PtSe2 (P-3m1) by r²SCAN+rVV10 -> lattice constant a 3.729 Å, length of lattice vector c 5.271 Å [experimental value: a = 3.732, c = 5.072 Å (CdI2 type)]
red bronze KMo3O9 by r2SCAN -> lattice constant a 14.592 Å, length of lattice vector b 7.662 Å, unit-cell angle β 92.53 degrees
Cr2(SO4)3 (No. 148) by PBEsol -> lattice constant a 8.129 Å [experimental value: a = 8.132, c = 21.943 Å (hexagonal)]
sulvanite Cu3VS4 (P-43m) by r²SCAN+rVV10 -> lattice constant a 5.337 Å [experimental value: a = 5.38 Å (H2_4, diffraction)]
rutile FeF2 (P42/mnm) by revPBE -> lattice constant a 4.796 Å, length of lattice vector c 3.390 Å [experimental value: a = 4.67, c = 3.3 Å (rutile type)]
ZrSe3 (No. 11) by PBE+D3 -> lattice constant a 5.355 Å, length of lattice vector b 3.725 Å, length of lattice vector c 9.343 Å, unit-cell angle β 97.37 degrees [experimental value: a = 5.415, b = 3.753, c = 9.473 Å (295 K, powder X-ray diffraction, on the paper's own axes)]
D023 HfAl3 (No. 139) by revPBE+D3 -> lattice constant a 3.935 Å, length of lattice vector c 16.887 Å [experimental value: a = 3.98 Å (ZrAl3 type (DO23), slightly Al-rich)]
CrB-type HfPt by revPBE -> lattice constant a 3.418 Å, length of lattice vector b 10.407 Å, length of lattice vector c 4.330 Å
bismuthinite (Bi2S3) (No. 62) by PBE -> lattice constant a 11.852 Å, length of lattice vector b 4.020 Å, length of lattice vector c 11.184 Å [experimental value: a = 11.345, b = 3.994, c = 11.193 Å (diffraction, on the paper's own axes)]
Rb4Ge(P2Se6)2 (Pca21) by rVV10 -> lattice constant a 14.239 Å, length of lattice vector b 7.268 Å, length of lattice vector c 24.499 Å [experimental value: a = 14.188, b = 7.357, c = 24.291 Å (293 K, diffraction, on the paper's own axes)]
LaIr3 (No. 166) by HSE06 -> lattice constant a 5.371 Å, length of lattice vector c 26.376 Å [experimental value: a = 5.32, c = 26.34 Å (rhombohedral PuNi3 type, hexagonal setting, diffraction)]
cubic RbBH4 (No. 216) by B3LYP -> lattice constant a 7.082 Å
La2O2Te (No. 139) by PBE0 -> lattice constant a 4.119 Å, length of lattice vector c 13.143 Å [experimental value: a = 4.12, c = 13.1 Å (tetragonal)]
beta-Ge3N4 by PBE+D3 -> lattice constant a 8.083 Å, length of lattice vector c 3.098 Å [experimental value: a = 8.032, c = 3.078 Å (β)]
BaZnP2O7 (P-1) by revPBE+D3 -> lattice constant a 5.360 Å, length of lattice vector b 7.275 Å, length of lattice vector c 7.617 Å, unit cell angle ∠(b, c) 102.50 degrees, unit-cell angle β 92.13 degrees, lattice angle γ 94.02 degrees
rock-salt SmS (No. 225), 4f in valence by r²SCAN+rVV10 -> lattice constant a 5.804 Å [experimental value: a = 5.97 Å]
monoclinic ThC2 by RPBE -> lattice constant a 6.759 Å, length of lattice vector b 4.284 Å, length of lattice vector c 6.784 Å, unit-cell angle β 103.44 degrees [experimental value: a = 6.691, b = 4.231, c = 6.744 Å (monoclinic C2/c, powder, on the paper's own axes)]
Nd3Ni13B2 (No. 191) by AM05 -> lattice constant a 4.950 Å, length of lattice vector c 10.801 Å [experimental value: a = 5.023 Å (298 K)]
sillenite Bi12TiO20 by B3LYP -> lattice constant a 10.423 Å [experimental value: a = 10.177 Å (sillenite, single crystal)]
Hf3Si2 (P4/mbm) by r2SCAN -> lattice constant a 7.001 Å, length of lattice vector c 3.658 Å [experimental value: a = 7 Å (U3Si2 type)]
orthorhombic IrSi by HSEsol -> lattice constant a 5.536 Å, length of lattice vector b 3.119 Å, length of lattice vector c 6.331 Å [experimental value: a = 5.558, b = 3.211, c = 6.273 Å (diffraction, on the paper's own axes)]
Tl2TeBr6 (No. 128) by AM05 -> lattice constant a 7.464 Å, length of lattice vector c 11.151 Å [experimental value: a = 7.468 Å (X-ray powder diffraction)]
Mg3Sb2 (P-3m1) by r²SCAN+D3 -> lattice constant a 4.536 Å, length of lattice vector c 7.184 Å [experimental value: a = 4.582, c = 7.243 Å (La2O3 type, alpha form)]
Na5Al3F14 (No. 128) by r2SCAN -> lattice constant a 6.952 Å, length of lattice vector c 10.375 Å [experimental value: a = 7.014, c = 10.402 Å (diffraction)]
chalcopyrite AgAlSe2 by AM05 -> lattice constant a 5.929 Å, length of lattice vector c 11.058 Å [experimental value: a = 5.974 Å (powder X-ray diffraction)]
Pt2B (P63/mmc) by BLYP -> lattice constant a 3.020 Å, length of lattice vector c 10.487 Å
TlCuSe2 (No. 122) by HSE06 -> lattice constant a 5.883 Å, length of lattice vector c 11.912 Å [experimental value: a = 5.844, c = 11.65 Å (chalcopyrite, 298 K, low-temperature form)]
NdAlO3 perovskite (No. 167) by PBEsol -> lattice constant a 5.328 Å, length of lattice vector c 12.863 Å [experimental value: a = 5.339, c = 12.999 Å (trigonal)]
hexagonal CrSi2 by revTPSS -> lattice constant a 4.363 Å, length of lattice vector c 6.309 Å [experimental value: a = 4.432, c = 6.365 Å (polycrystal, X-ray diffraction)]
sulvanite-type Cu3NbSe4 by BEEF-vdW -> lattice constant a 5.772 Å [experimental value: a = 5.654 Å (powder)]
Mo (Im-3m) by r²SCAN+rVV10 -> lattice constant a 3.144 Å [experimental value: a = 3.147 Å (bcc, 298 K)]
L21 Cu2MnIn by MS2 -> lattice constant a 6.128 Å [experimental value: a = 6.206 Å (L21, 298 K)]